Computed values

| Crystal | Symmetry | Theory | Result | measured |
|---|---|---|---|---|
| CsIBr₂ (cesium dibromoiodide) | No. 55 | r²SCAN+rVV10 | magnetic moment per atom 0.0 μB per atom | - |
| NiScP | No. 216 | r²SCAN+rVV10 | calculated electronic band gap 0.7 eV | - |
| vacancy-ordered double perovskite Cs2PtBr6 | Fm-3m | r²SCAN+rVV10 | density 5.26 g/cm^3; cohesive energy per atom 3.08 eV/atom | - |
| zinc-blende magnesium selenide | - | r²SCAN+rVV10, Reuss's bound at 300 K | Reuss bulk modulus KR at room temperature (r2SCAN) 50 GPa | MgSe (Fm-3m): bulk modulus = 62.8 GPa (powder, energy-dispersive X-ray diffraction under pressure) |
| KH3F4 | R3 | DFT (r2SCAN) | highest piezoelectric coupling k² for thickness-longitudinal vibration 1.9 %; e33,max 0.12 C/m2 | - |
| Ir₄RuSr₂B₄ | No. 69 | DFT (r2SCAN) | enthalpy of formation -0.6 eV/atom | - |
| Cs3Bi2Br9 | P-3m1 | the Wannier-Mott model (on r²SCAN's masses and permittivity) | effective Bohr radius of the Mott-Wannier exciton 6.7 Å; Wannier-Mott exciton binding energy 0.274 eV | - |
| Ir₃Zr₅P | No. 193 | DFT (r2SCAN) | density 10.62 g/cm^3; E_hull (compound itself excluded from the hull) 116 meV/atom; cohesive energy per atom 6.85 eV/atom; total density of states (TDOS) at EF 0.63 per eV per atom | - |
| Re3Se4Cl | P-1 | r²SCAN+rVV10 | mh* along the heaviest direction 1.92 m_0; energy separation between the highest and second-highest valence bands at the VBM k-point 0.14 eV; minimum interband spacing to the next-higher band over near-edge electron states 0.35 eV; minimum VB1–VB2 splitting over states near the VBM 0.03 eV; conduction-band effective mass in the lightest intralayer direction 1.18 m_0; in-plane electron effective mass anisotropy ratio (max/min) 1.4 | - |
| La6IrIn2 | P-62m | DFT-PBEsol | density 7.78 g/cm^3; total density of states (TDOS) at EF 1.21 per eV per atom | - |
| ordered In₁.₅Al₀.₅F₃ | No. 58 | an independent-particle absorption spectrum (r²SCAN, shifted to HSE06's gap) | Δn at 589 nm 5.074; calculated energy of the absorption threshold above the fundamental gap 0.13 eV | - |
| K4HfTe3Cl2 | P21/m | r²SCAN+rVV10 | static εr 10 | - |